Compound & Symmetry & System & Functional & Remark & Average volume per atom [Å3/atom] & expt. \\
\hline
Ni$_5$V & Cmmm & - & DFT-PBEsol & - & 11 & - \\
Al$_3$BaIn & F222 & - & BEEF-vdW & - & 25 & - \\
TiMoZn4 & F-43m & - & DFT (r2SCAN) & - & 14 & - \\
MoSi$_8$TiW$_2$ & Cmmm & - & PET-OMat-S (machine-learned potential) & - & 14 & - \\
ordered Cd$_{0.75}$Hg$_{0.25}$F$_2$ & Pm & - & r2SCAN+SOC & - & 12 & - \\
GeIrPtSi & Pmn2$_1$ & - & PET-OMat-S (machine-learned potential) & - & 16 & - \\
HfMgSc & I4mm & - & hybrid DFT (HSE06) & - & 23 & - \\
CsKRb2Mg4Sb4 & I4mm & - & PET-OMat-S (machine-learned potential) & - & 35 & - \\
Ga$_2$InP$_3$ & I$\bar{4}$m2 & at 8 GPa & GAM & - & 21 & - \\
Sr2CrNbO6 & C2/m & - & HSE12 & not the ground state & 12 & - \\
Li2IrSb & F-43m & - & DFT-PBEsol & - & 15 & - \\
ordered CdSe$_{0.4}$Te$_{0.6}$ & R3m & - & Hartree-Fock & - & 35 & - \\
GeO & P2$_1$3 & - & SCAN+rVV10 & - & 14 & - \\
ordered In$_{0.8}$Ga$_{0.2}$P & I$\bar{4}$ & - & DFT (r2SCAN) & - & 25 & - \\
CeRbS$_2$ & R$\bar{3}$m & - & SOGGA11 & - & 32 & volume 29.77 Å³/atom (293 K, diffraction) \\
O$_5$Sn$_2$Zn$_3$ & R3m & - & HSEsol & - & 14 & - \\
BiKLi$_2$ & R$\bar{3}$m & - & DFT-PBEsol & - & 29 & - \\
Se$_2$Zr & Cmc2$_1$ & - & SevenNet-0+D3(BJ) (machine-learned potential) & - & 24 & - \\
HfO$_3$Sr & Cmcm & +3% biaxial strain in the (010) plane & DFT-PBEsol & - & 14 & - \\
Ag$_2$BaSn$_3$ & P6/mmm & - & PET-OMat-S (machine-learned potential) & - & 28 & - \\
NaIrF6 & R-3 & +1.5% uniaxial strain along [1-100] & DFT-PBEsol & doubtful: two programs disagree under PBEsol & 16 & - \\
CuPS$_3$ & P4$_2$/mnm & at 8 GPa & MACE-MPA-0 (machine-learned potential) & - & 17 & - \\
NaRbS & P4/nmm & -0.5% uniaxial strain along [001] & DFT-PBEsol & - & 27 & unstrained NaRbS (P4/nmm): volume 27.78 Å³/atom (diffraction) \\
Zn$_{2}$Ca$_{2}$SiGe & #187 & - & HSE12+SOC & - & 22 & - \\